{"compound": "Gd2SiMoO8", "space_group": "I-4", "system": "+1.5% biaxial strain in the (001) plane, other dimensions held", "method": "CHGNet 0.3.0 (machine-learned potential)", "ΔE vs. the undeformed cell [meV/atom]": 5.092, "average in-plane stress (tensile positive) [GPa]": 4.397}
{"compound": "In", "space_group": "P6/mmm, no. 191", "method": "PET-OMAD-S (machine-learned potential)", "average volume per atom [Å³/atom]": 25.7, "lab value": "In (I4/mmm): volume 26.14 Å³/atom (diffraction)"}
{"compound": "Si₅GeN₈", "space_group": "Cc, no. 9", "system": "+6.75% shear deformation between [001] and [010]", "method": "DFT-PBEsol", "remark": "doubtful", "hole conductivity effective mass (directional harmonic mean) [m0]": 1.373}
{"compound": "Sr₂RuNbO₆", "space_group": "C2/m, no. 12", "method": "DFT-PBEsol", "shortest Nb–X distance (X in the first shell) [Å]": 1.975, "longest center-to-vertex distance in the Nb coordination polyhedron [Å]": 1.976}
{"compound": "NaTaSe₃", "space_group": "R3c, no. 161", "method": "DFT (LDA)", "formation energy from the elements [eV per atom]": -0.73}
{"compound": "HfMoO5", "space_group": "Pm", "method": "DFT-PBEsol", "shortest O–X distance (X in the first shell) [Å]": 1.765, "longest center-to-vertex distance in the O coordination polyhedron [Å]": 2.144}
{"compound": "Ru₄GeSi₃", "space_group": "R3, no. 146", "system": "+0.75% strain applied along the [0001] axis", "method": "MACE-MPA-0 (machine-learned potential)", "average volume per atom [Å³/atom]": 13.6}
{"compound": "Ca₂FeTaO₆", "space_group": "P4/mmm, no. 123", "method": "DFT-PBE", "volumetric mass density [g cm⁻³]": 5.575, "mean nearest-neighbour (NN) spacing [Å]": 2.083, "a-axis lattice constant [Å]": 3.917, "lattice parameter c [Å]": 8.017, "average Ca-site bond length (12 nearest neighbors) [Å]": 2.807}